DFT results

We ran DFT-r2SCAN on the (1 0 0) face of ordered Ge0.5Si0.5O2 (Cmmm, No. 65) (d_slab = 6.1 Å) (remark: doubtful) and found that its calculated band gap is 4.04 eV. When the (1 0 0) face of ZrGeTe (P4/nmm, No. 129) (d_slab = 15.5 Å) is calculated with DFT (LDA), the calculated band gap is 0.00 eV. Measurements on bulk ZrGeTe (tetragonal ZrSiS-type (PbFCl-type), P4/nmm) find a band gap of 0 eV (metallic, no gap).